DFT results

Crystal	Space group	Case	Theory	Result	lab value
monoclinic C₄H₅N₂O₃P	P2₁/c	at 3 gigapascals	r²SCAN+D3(BJ)	mean atomic volume 8.8 Å^3/atom	C4H5N2O3P (P21/c) at ambient pressure: volume 10.90 Å³/atom (293 K, diffraction)
cubic Zr₃As₄	I-43d	-	PBEsol	DOS within ~0.4 eV of E_F 0.264 states/eV per atom	-
La2Pd4As3Sb	P-4m2	-	PET-OMat-S (machine-learned potential)	formation enthalpy -0.90 eV per atom	-
monoclinic Cu₂PtPdO₄	P2/m	-2% strain applied along the [001] axis	PBEsol+DMFT	maximum PM-phase persistent d-shell moment 0.509 μB; largest instantaneous d-shell moment m_inst 0.977 μB; quasiparticle mass renormalization 2.012	-
tetragonal MnGe₂	P4/mmm	magnetic moments reversed on every other (001) plane	TM	magnetic moment 0.00 μB per atom	-
monoclinic Al₃BNP₃	Cm	biaxially strained by +2% in the (010) plane, cell otherwise fixed	revM06	calculated energy gap 2.17 eV	-
tetragonal RhIrFe₄Si₂	P-4m2	-	PBEsol	ρ 10.09 g/cc; average nearest-neighbor distance ⟨d_NN⟩ 2.482 angstrom; a-axis length 4.069 angstrom; unit-cell parameter c 5.713 angstrom; average nearest-neighbor distance at the 8-coordinate Rh site 2.480 angstrom	-
monoclinic WVTa₄	C2/m	-	vdW-DF2	DOS within ~0.2 eV of E_F 1.252 states/eV per atom	-
monoclinic AlWMo₄	C2/m	(001) in-plane biaxial strain of -2%	HSEsol+SOC	DOS within ~0.2 eV of E_F 0.404 states/eV per atom	-
trigonal ordered In₀.₈₇₅Ga₀.₁₂₅Se₀.₆₂₅S₀.₃₇₅	P3m1	at 3 gigapascals	HSE06+D3	a-axis length 3.853 angstrom; unit-cell parameter c 32.01 angstrom; ρ 5.506 g/cc; average nearest-neighbor distance ⟨d_NN⟩ 2.544 angstrom; minimum first-shell distance around Se 2.588 angstrom; d_max from Se to its first coordination shell 2.590 angstrom	-
NbCr3Al2C2	P3m1	-	HSE06	lowest ω_opt(Γ) (< 0 if imaginary) 103.1 1/cm	-
hexagonal SnPbCu₂La₂	P-6m2	(0001) in-plane biaxial strain of +0.8%	r2SCAN	calculated energy gap 0.00 eV	-